DFT results

We ran HSE12 on Pt2AgZn (Pmm2) and found that its calculated band-gap energy is 0.00 eV.
We ran PBEsol on SrRu2O6 (P-31m) and found that its volume is 13.4 Å3/atom.
When Cs4TlF5 (I4) is calculated with r2SCAN (remark: without LO-TO splitting), the ω_max(Γ) is 223 cm-1.
When KLiSe (P-6m2) is calculated with PBEsol, the harmonic mean of the directional hole effective masses is 0.940 m0, the Hill-averaged shear modulus GH is 15.87 GPa, the Hill Young's modulus EH is 39.13 GPa, the C11 is 58.46 GPa and the C12 is 18.76 GPa.
When CsRb2KAu2Bi2 (Pm) is calculated with r2SCAN+D3(BJ)-ATM (remark: doubtful: it includes the strain energy of another functional's geometry), the formation energy is -0.52 eV atom⁻¹.
When RhPdZn2 (P4/mmm) is calculated with PBEsol, the density of states within about 0.2 eV of the Fermi energy is 0.236 states/eV per atom, the Hill-averaged shear modulus GH is 78.39 GPa, the Hill Young's modulus EH is 206.2 GPa, the C11 is 303.6 GPa, the C12 is 100.9 GPa and the C13 is 155.1 GPa.
We ran PBEsol on NiAuTe (P4/nmm) and found that its in-plane ρ0 × λ (⊥ c) is 12.72 10⁻¹⁶ Ω m², its out-of-plane (c-axis) ρλ product is 13.68 10⁻¹⁶ Ω m², its isotropic Poisson ratio (VRH) is 0.407, its aggregate compressional wave velocity VP is 3.483 km/s, its vt (polycrystal) is 1.380 km/s and its Debye temperature from elastic constants is 177.7 K.
When TaTiMn4 (F-43m) is calculated with r2SCAN (remark: doubtful), the density of states within about 0.2 eV of the Fermi energy is 0.567 states/eV per atom, the spin polarization near EF is 44.95 %, the Hill-averaged shear modulus GH is 101.2 GPa, the Hill Young's modulus EH is 256.9 GPa, the C11 is 317.0 GPa and the C12 is 119.9 GPa.
When SnGe3C4 (Amm2) is calculated with PBEsol, the εs is 11.6.
When Mn2Ge (P63/mmc) (-0.5% biaxial strain in the (0001) plane) is calculated with HSE06, the density of states within about 0.2 eV of the Fermi energy is 0.614 states/eV per atom, the spin polarization near EF is -53.96 % and the largest atomic spin magnetic moment is 4.254 Bohr magnetons.
When Ni4Cu3 (R3) is calculated with SevenNet-0 (machine-learned potential) (remark: without LO-TO splitting), the ω_max(Γ) is 239 cm-1.
We ran PBEsol on Mg3PtGa3Ge2 (P-62m) and found that its formation energy is -0.39 eV atom⁻¹.
We ran rVV10 on beta-hafnium nitride bromide and found that its softest optical mode frequency at q = 0 (negative if unstable) is 77.88 cm-1.
We ran WC on BaLa2Se3 (P-3m1) and found that its density of states within about 0.2 eV of the Fermi energy is 0.466 states/eV per atom.
When unstrained FePt3 (disordered, Fm-3m) is measured, the saturation moment per atom is 1 μB (disordered by plastic deformation, 24.9 at.% Fe). When isoferroplatinum (FePt3) (+1.6% biaxial strain in the (001) plane) is calculated with MVS (remark: not the ground state), the magnetic moment per atom is 1.27 μB per atom.
We ran vdW-DF-cx on Sr2LuPO6 (Fm-3m) (started as Fm-3m) and found that its calculated band-gap energy is 4.78 eV.
We ran HSE06 on Al4NP2As (Pmm2) (+0.5% uniaxial strain along [001]) and found that its calculated band-gap energy is 1.52 eV.
When 2H-silver is calculated with PET-OMat-S (machine-learned potential), the softest optical mode frequency at q = 0 (negative if unstable) is 66.63 cm-1.
When SrTeSO6 (R3) is calculated with rVV10 (remark: doubtful: the cell and its end members may not have kept one structure), the formation energy referenced to the R3 phases of SrS2O6 and SrTe2O6 is 225.8 meV/atom.
We ran r2SCAN+SOC on NbPt3Zn2 (P4/mmm) and found that its density of states within about 0.4 eV of the Fermi energy is 0.362 states/eV per atom.
We ran r2SCAN+SOC on Y3TeS2 (P-3m1) and found that its formation energy is -2.03 eV atom⁻¹.
We ran PBEsol+SOC on Sr2Fe2OSe2F2 (I4/mmm) (at 12 GPa) and found that its magnetic moment per atom is 0.75 μB per atom.
We ran LDA on SrAgIn2Ge (I4mm) and found that its density of states within about 0.2 eV of the Fermi energy is 0.242 states/eV per atom.
We ran LDA on Co4CuAgAl2 (Cmmm) (+4.5% biaxial strain in the (001) plane) and found that its magnetic moment per atom is 0.56 μB per atom.
In the lab, unstrained MgWO4 (wolframite, monoclinic, P2/c) shows a band gap of 4.06 eV. We ran HSEsol on wolframite-type MgWO4 (P2/c) (+2.25% shear strain between [100] and [010]) and found that its calculated Eg^dir is 4.882 eV.
When MgZn5Se6 (Pmm2) is calculated with PBEsol, the volume is 23.0 Å3/atom.
When RbTaSI4 (C2) is calculated with rMGGAC, the calculated band-gap energy is 1.78 eV.
When Ag2ZrCl6 (R-3) (+2% biaxial strain in the (0001) plane) is calculated with r2SCAN+rVV10, the elastic strain energy is 2.240 meV/atom and the mean biaxial stress (tension positive) is 0.726 GPa.
When NaRhF6 (R-3) is calculated with SevenNet-0 (machine-learned potential), the C11 is -0.88 GPa, the C12 is 38.24 GPa, the C13 is 15.21 GPa, the C33 is 30.39 GPa and the C44 is 3.83 GPa.
In experiments on CdSe (F-43m), the band gap is 1.7 eV (sphalerite, 300 K, direct). When zincblende cadmium selenide is calculated with evGW0@r2SCAN, the calculated band-gap energy is 1.42 eV.
We ran r2SCAN+rVV10 on VMo2CrO6 (R3) (at 8 GPa) and found that its density of states within about 0.2 eV of the Fermi energy is 0.416 states/eV per atom.
We ran LDA on Zr6Ge2Al (P-62m) and found that its formation energy is -0.59 eV atom⁻¹.